Simulation summary

## TaTi5C3 (R3)
WC results
density of states N(E) averaged over approximately E_F ± 0.2 eV: 0.982 states/eV per atom

## Ti2Ni3 (C2/m)
DFT (PBEsol) results
density of states N(E) averaged over approximately E_F ± 0.2 eV: 0.947 states/eV per atom
VRH shear modulus G: 56.17 GPa
Young's modulus (Voigt–Reuss–Hill average): 152.8 GPa
orientationally averaged unscreened plasma frequency: 2.864 eV
product of resistivity and electron mean free path, averaged over directions: 14.22 10⁻¹⁶ Ω m²
Poisson's ratio (Hill): 0.360

## tetragonal InScCu₂O₂Te₂ (No. 99), at 10 GPa
r2SCAN meta-GGA results
density of states N(E) averaged over approximately E_F ± 0.2 eV: 0.204 states/eV per atom

## trigonal HfTa₃CN₃ (No. 156)
r²SCAN-L results
density of states N(E) averaged over approximately E_F ± 0.2 eV: 0.373 states/eV per atom

## cubic PtPb₂ (No. 225)
SCAN results
density of states N(E) averaged over approximately E_F ± 0.2 eV: 0.445 states/eV per atom
average Fermi velocity: 9.041 10⁵ m/s

## orthorhombic PtCu₃ (No. 65), on the lattice of PtPd3
r2SCAN meta-GGA results
density of states N(E) averaged over approximately E_F ± 0.2 eV: 0.408 states/eV per atom
average Fermi velocity: 6.365 10⁵ m/s
orientationally averaged unscreened plasma frequency: 5.867 eV
product of resistivity and electron mean free path, averaged over directions: 10.57 10⁻¹⁶ Ω m²

## orthorhombic HfPSe (No. 71)
WC results
density of states N(E) averaged over approximately E_F ± 0.2 eV: 0.172 states/eV per atom

## RbMoSeO6 (P312), +3% uniaxial strain along [11-20]
SCAN results
density of states N(E) averaged over approximately E_F ± 0.2 eV: 0.190 states/eV per atom

## AlB2-type CrB₂ (No. 191), +1.5% shear strain between [1-100] and [11-20]
r²SCAN+SOC results
density of states N(E) averaged over approximately E_F ± 0.2 eV: 0.397 states/eV per atom
largest local magnetic moment (spin contribution): 2.161 Bohr magnetons
highest atom-resolved orbital moment m_L in absolute value: 0.010 Bohr magnetons
experimental value: unstrained CrB2 (hexagonal C32 (AlB2-type), P6/mmm): ordered moment = 0.5 μB (single crystal, for Cr, neutron scattering)

## tetragonal WAgGa (No. 129)
DFT (PBEsol) results
density of states N(E) averaged over approximately E_F ± 0.2 eV: 0.306 states/eV per atom
VRH shear modulus G: 56.58 GPa
Young's modulus (Voigt–Reuss–Hill average): 151.2 GPa
elastic modulus C11: 249.8 GPa
elastic modulus C12: 129.3 GPa
elastic modulus C13: 119.0 GPa

## tetragonal MnGeAl (No. 129), on the lattice of MnCoAl
WC results
density of states N(E) averaged over approximately E_F ± 0.2 eV: 0.509 states/eV per atom

## AgSnBi (F-43m)
HSE06 hybrid DFT results
density of states N(E) averaged over approximately E_F ± 0.2 eV: 0.265 states/eV per atom
average Fermi velocity: 6.541 10⁵ m/s

## PtSe (R3m), +3% biaxial strain in the (0001) plane
HSE06 hybrid DFT results
density of states N(E) averaged over approximately E_F ± 0.2 eV: 0.392 states/eV per atom
total energy per atom referenced to zero strain: 18.09 meV atom⁻¹
average of the two in-plane principal stresses (tension taken as positive): 4.673 GPa

## rhombohedral In₂Ga₂N₃Sb (No. 160), at 4 GPa
AM05 results
density of states N(E) averaged over approximately E_F ± 0.2 eV: 0.135 states/eV per atom

## ZrTi3N2 (Amm2)
r2SCAN meta-GGA results
density of states N(E) averaged over approximately E_F ± 0.2 eV: 0.465 states/eV per atom

## Pb2Fe2OS2F2 (I4/mmm), on the lattice of Ba2Fe2OS2F2
optB88-vdW results
density of states N(E) averaged over approximately E_F ± 0.2 eV: 0.351 states/eV per atom
DOS spin polarization near E_F: -82.53 %
largest local magnetic moment (spin contribution): 3.449 Bohr magnetons